- Ba2Rh2Zn (R-3m), -1.6% (0001) biaxial strain: GGA-PBEsol (remark: doubtful: the cells may differ in a second way, such as a distortion that only some of them made, so their differences needn't come from the stated change; without LO-TO splitting) highest Γ-point phonon frequency 222 1/cm
- BaPt4Cd (F-43m): optB86b-vdW mean atomic volume 19.5 A^3/atom
- beta1-Ni3Si, sheared by +4.5% between the [110] and [001] axes: HSE theoretical band gap 0.00 eV [experiment: unstrained Ni3Si (Pm-3m): band gap 0 eV (metallic, no gap)]
- ordered CsMg2Se1.5S0.5 (Amm2): GGA-PBEsol (remark: without LO-TO splitting) highest Γ-point phonon frequency 338 1/cm
- Pb2GeSe2Te (P3m1): CAM-B3LYP (remark: doubtful: it relaxed to a cell whose proportions differ from the given one's by over 8%) theoretical direct gap Eg,dir 3.572 eV
- ordered In0.25Ga0.75As (I-42m): CHGNet 0.3.0 (machine-learned potential) mean atomic volume 25.4 A^3/atom
- ordered Cd0.2Zn0.8S0.8Te0.2 (R3m): Stillinger-Weber (force field) (remark: without LO-TO splitting) highest Γ-point phonon frequency 447 1/cm
- TiHfPtSe6 (P312): r2SCAN+rVV10 minimum optical phonon frequency ω_min at the Γ point (imaginary modes negative) -27.77 1/cm
- 2H-MoTe2, +2% [0001] uniaxial strain: rVV10 minimum optical phonon frequency ω_min at the Γ point (imaginary modes negative) 19.72 1/cm, mean κ_lat (T = 300 K) 14.29 W m⁻¹ K⁻¹, κ_lat ⊥ c at 300 K 20.68 W m⁻¹ K⁻¹, mean κ_lat of the monoisotopic crystal at T = 300 K 15.10 W m⁻¹ K⁻¹ [experiment: unstrained MoTe2 (P63/mmc): thermal conductivity 19 W/(m K) (single crystal, in the basal plane, 300 K, beam-offset TDTR)]
- Mg6S2Te3Se (Cm): BLYP (remark: doubtful: it includes the strain energy of another functional's geometry) E_f -1.25 eV/atom
- ScInSe3 (P21/m): optB88-vdW E_f -1.16 eV/atom
- SiC (Pnnm): r²SCAN lattice parameter a 5.093 Å, lattice parameter b 5.549 Å, c lattice constant 3.072 Å, density 3.068 g/cm^3, average nearest-neighbor distance ⟨dNN⟩ 1.754 Å [experiment: SiC (6H, P63mc): density 3.21 g/cm³]